DFT results

TiNbRu2 (P4/mmm) by PET-OMat-S (machine-learned potential) -> shear modulus (Hill average) 81.19 GPa, Young's modulus (Hill average) 216.6 GPa, elastic constant C11 342.2 GPa, elastic constant C12 135.1 GPa, elastic constant C13 173.7 GPa, elastic constant C33 302.6 GPa
L10 ZnPd by LDA -> volume 13.4 Å³/atom; vs experiment: volume 14.06 Å³/atom (diffraction)
In2SbAlN4 (I-4), on the lattice of In2GaAlN4 by PBEsol -> mean distance to the nearest neighbour 1.940 Å, mean distance from the Sb site to its 4 nearest neighbours 2.146 Å
TaNbSe5 (Pmm2) by MACE-MPA-0 (machine-learned potential) -> volume 26.9 Å³/atom
ReSTe, 2D sheet by r2SCAN -> density of states within about 0.2 eV of the Fermi level 0.734 states/eV per atom
TiS (P-6m2), +1% uniaxial strain along [0001] by PET-OMAD-S (machine-learned potential) -> lowest optical phonon at the zone centre (negative if imaginary) 352.7 cm⁻¹
CsYNi4As4 (C2/m) by PBEsol -> volume 20.0 Å³/atom
beta-tridymite SiO2 (P63/mmc) by r2SCAN -> mean electron mass 0.60 m_e; vs experiment: SiO2 (amorphous): electron mass 0.5 m_e (film, tunnelling effective mass, thermally grown thin oxide, Fowler-Nordheim tunnelling)
CdPb5O6, sheet, +0.5% uniaxial strain in its plane, at right angles to a shortest lattice vector by PBEsol -> transverse strain in the plane -0.382 %
NiMo2 (P-3m1) by SevenNet-0 (machine-learned potential) (remark: without LO-TO splitting) -> top optical phonon 202 cm-1
Al2PAs (R3m), +0.5% biaxial strain in the (0001) plane by revPBE -> theoretical smallest direct gap 2.249 eV
BiSbS3 (Immm) by PBE -> volume 25.7 Å³/atom